{"compound": "Si11 Sn1", "space_group": "P-4m2", "system": "ε_biax = +2% in the (001) plane", "method": "GFN1-xTB (tight binding)", "remark": "without LO-TO splitting", "top zone-centre optical mode [cm⁻¹]": 443}
{"compound": "Hf3 O8 Si1", "space_group": "P2/m", "system": "at 3 gigapascals", "method": "PBEsol", "mean atomic volume [Å³/atom]": 11.0}
{"compound": "Ge2 Si2 Ta1 Ti1", "space_group": "F222", "method": "r2SCAN", "density of states N(E) averaged over approximately EF ± 0.2 eV [states/eV per atom]": 0.269}
{"compound": "CaPb3", "space_group": "Pm-3m", "method": "LDA", "longitudinal wave speed cL in a polycrystal [km/s]": 2.741, "shear sound speed (polycrystalline) [km/s]": 1.436, "Debye temperature from elastic constants [K]": 159.0}
{"compound": "LiZnP", "space_group": "F-43m", "system": "on the lattice of LiZnAs", "method": "LDA", "bulk elastic modulus [GPa]": 47}
{"compound": "C1 Ge1 Si6", "space_group": "Cm", "method": "PBEsol", "mean atomic volume [Å³/atom]": 18.0}
{"compound": "Mo1 O8 Ta2 V1", "space_group": "Cm", "system": "ε_biax = -0.5% in the (001) plane", "method": "PBE", "net magnetic moment μ [μB per atom]": 0.25}
{"compound": "Al4 Co3 Ni1", "space_group": "R3", "method": "PBEsol", "formation energy from the elements [eV per atom]": -0.48}
{"compound": "Mn2Ga2Ge", "space_group": "P-4c2", "method": "PBE", "mean atomic volume [Å³/atom]": 15.1}
{"compound": "LiAgTe", "space_group": "F-43m", "method": "HSE06", "calculated smallest direct gap [eV]": 1.645}
{"compound": "Ir2NiCu", "space_group": "P-6m2", "system": "on the lattice of Co2NiCu", "method": "PBE", "mean nearest-neighbor separation [Å]": 2.494, "mean bond length between the Ir site and its 12 nearest neighbours [Å]": 2.509}
{"compound": "NiFe", "space_group": "R-3m", "system": "+1.5% biaxial strain in the (0001) plane", "method": "PBE", "net magnetic moment μ [μB per atom]": 1.64, "expt.": "unstrained Fe0.5Ni0.5 (alloy, Fm-3m): saturation moment per atom 1.56 μB (single crystal, 300 K, disordered, volume magnetization)"}
{"compound": "zinc-blende ZnS", "space_group": "F-43m", "system": "-1.2% biaxial strain in the (001) plane", "method": "PBEsol", "remark": "without LO-TO splitting", "top zone-centre optical mode [cm⁻¹]": 287, "expt.": "unstrained ZnS (F-43m): highest zone-centre phonon 277.5 cm⁻¹ (16 K, Raman scattering)"}
{"compound": "Cu1 Ni2", "space_group": "I4/mmm", "method": "PBE", "density of states N(E) averaged over approximately EF ± 0.2 eV [states/eV per atom]": 1.431, "mean magnitude of the group velocity on the Fermi surface [10⁵ m/s]": 2.211, "spin polarization near the Fermi level [%]": -69.65, "maximum local spin moment [Bohr magnetons]": 0.459}
{"compound": "ordered SnS1.75Se0.25", "space_group": "Cm", "system": "ε_biax = -1.5% in the (100) plane", "method": "PBE+D3(BJ)", "remark": "doubtful", "directionally averaged hole effective mass (harmonic mean) [mₑ]": 0.517}
{"compound": "HfZrGe2O8", "space_group": "Pmm2", "method": "SevenNet-l3i5 (machine-learned potential)", "mean atomic volume [Å³/atom]": 10.4}
{"compound": "α-NaOH", "method": "PBEsol", "mean atomic volume [Å³/atom]": 10.3, "expt.": "NaOH (P21/m): volume 10.98 Å³/atom (diffraction)"}
{"compound": "S1 Se1 W1", "system": "nanosheet", "method": "vdW-DF-C09", "conduction-band effective mass [mₑ]": 0.49}
{"compound": "ordered Sc0.5Al0.5N", "space_group": "P3m1", "system": "-0.75% [0001] uniaxial strain", "method": "r2SCAN", "mean transverse strain ε_trans [%]": 0.246}
{"compound": "Ga3AlBi4", "space_group": "R3m", "method": "PBEsol", "volumetric mass density [g/cm3]": 6.994, "mean nearest-neighbor separation [Å]": 2.742, "a [Å]": 4.484, "cell parameter along the c axis [Å]": 43.86, "mean bond length between the Bi site and its 4 nearest neighbours [Å]": 2.744}
{"compound": "Cd1 Cu1 O3 Sn1", "space_group": "P4mm", "method": "PBE+D3(BJ)", "formation energy from the elements [eV per atom]": -0.88}
{"compound": "ordered In0.5Ga0.5Se", "space_group": "P-6m2", "method": "PBE+D3", "calculated bandgap [eV]": 0.35}
{"compound": "ordered Sc0.5In0.5N", "space_group": "P4/mmm", "method": "PBEsol", "single-crystal elastic constant C33 [GPa]": 309.8, "single-crystal elastic constant C44 [GPa]": 129.9}
{"compound": "Al5 As2 N1 P2", "space_group": "R3m", "system": "using the Ga5NP2As2 cell parameters", "method": "HSE03", "calculated bandgap [eV]": 0.56}
{"compound": "Fe1 Ge2 Ni1", "space_group": "Pmc21", "method": "WC", "net magnetic moment μ [μB per atom]": 0.25}
{"compound": "La5 Pb3", "space_group": "P63/mcm", "method": "RPBE", "density of states N(E) averaged over approximately EF ± 0.4 eV [states/eV per atom]": 1.091}
{"compound": "Al1 As4 Sc2 Y1", "space_group": "Pmmm", "system": "at 5 gigapascals", "method": "RPBE", "calculated bandgap [eV]": 0.00}
{"compound": "Ag3 Li3 Sn2", "space_group": "Pmm2", "system": "ε_biax = +1% in the (001) plane", "method": "PBE", "mean atomic volume [Å³/atom]": 18.6}
{"compound": "Al1 B3 P4", "space_group": "P-43m", "method": "MACE-MPA-0 (machine-learned potential)", "mean atomic volume [Å³/atom]": 13.4}
{"compound": "BaPbTi2O6", "space_group": "I4mm", "method": "GLLB-SC", "remark": "doubtful", "conduction-band effective mass [mₑ]": 0.90}
{"compound": "Al8 Co3 Cu3 Pt2", "space_group": "Pmm2", "system": "ε_biax = +1.2% in the (001) plane", "method": "r2SCAN", "net magnetic moment μ [μB per atom]": 0.13}
{"compound": "antifluorite K2PtBr6", "method": "LDA", "a [Å]": 9.989, "volumetric mass density [g/cm3]": 5.016, "mean nearest-neighbor separation [Å]": 2.693, "shortest bond length from Br to its first coordination sphere [Å]": 2.453, "d_max from Br to its first coordination shell [Å]": 2.453, "expt.": "a = 10.27 Å (K2PtCl6 type, cubic, X-ray powder diffraction), density 4.66 g/cm³ (297 K)"}